Computed values

SnGe2SSe5 [Cm], biaxially strained by +2.4% in the (001) plane
functional: rev-vdW-DF2
average volume per atom: 24.1 Å³ per atom

ordered In0.5Ga0.5As [R-3m]
functional: PET-OMat-S (machine-learned potential)
average volume per atom: 21.6 Å³ per atom

CH6F6N3As [R-3m], external pressure of 6 GPa
functional: rVV10
average volume per atom: 8.1 Å³ per atom

Ru8Mo [I4/mmm]
functional: GFN1-xTB (tight binding)
average volume per atom: 14.7 Å³ per atom

cubic GeTe [Fm-3m], at 2 GPa
functional: optB86b-vdW
average volume per atom: 26.0 Å³ per atom
lab value: GeTe (Fm-3m) at ambient pressure: volume = 27.16 Å³/atom (diffraction)

CuTaB [Cmcm], external pressure of 8 GPa
functional: HSE12s
average volume per atom: 11.1 Å³ per atom

ordered Sn0.8Ge0.2Te [I4/mmm], +3% [001] uniaxial strain
functional: GGA-PBEsol
average volume per atom: 30.9 Å³ per atom

ScLuCs2Te4 [R-3m]
functional: r²SCAN
average volume per atom: 37.3 Å³ per atom

SnCd2MgO4 [Imm2]
functional: r²SCAN
average volume per atom: 17.0 Å³ per atom

MgFeMnV [F-43m]
functional: MACE-MPA-0 (machine-learned potential)
average volume per atom: 13.1 Å³ per atom

Al4V5 [I4/mmm], biaxially strained by +0.5% in the (110) plane
functional: GGA-PBEsol
average volume per atom: 14.1 Å³ per atom

Al2Sc2YN5 [C2/m], biaxially strained by -0.5% in the (001) plane
functional: r²SCAN
average volume per atom: 10.8 Å³ per atom

ordered WS0.75Se1.25 [Pm], biaxially strained by +0.8% in the (001) plane
functional: GFN1-xTB (tight binding)
remark: doubtful: it relaxed to a cell whose proportions differ from the given one's by over 8%
average volume per atom: 18.3 Å³ per atom

Zn3Hg2MgTe6 [Pmm2], external pressure of 1 GPa
functional: PBEsol+D3
average volume per atom: 30.1 Å³ per atom

CoTiGe [Pnma]
functional: N12
average volume per atom: 13.3 Å³ per atom

AlScSi2 [P-3m1]
functional: r²SCAN
average volume per atom: 17.8 Å³ per atom

Ni7Pd [P-6m2]
functional: HSE
remark: doubtful: the cell isn't fully relaxed
average volume per atom: 12.4 Å³ per atom

delafossite AgScO2 [R-3m]
functional: GGA-PBEsol
average volume per atom: 13.6 Å³ per atom

BaGd2Se3 [C2/m]
functional: GGA-PBEsol
average volume per atom: 26.9 Å³ per atom

CSe2 [Pbcn]
functional: rVV10
average volume per atom: 28.5 Å³ per atom

TiHfMgO5 [Cmc21]
functional: MACE-MPA-0 (machine-learned potential)
average volume per atom: 12.6 Å³ per atom

SnAg2STe2 [P3m1]
functional: MACE-MPA-0 (machine-learned potential)
average volume per atom: 24.9 Å³ per atom

ZnAu5Sr [I-4m2]
functional: GGA-PBEsol
average volume per atom: 19.3 Å³ per atom

Sn4Zr5 [P63/mcm]
functional: GGA-PBEsol
average volume per atom: 21.7 Å³ per atom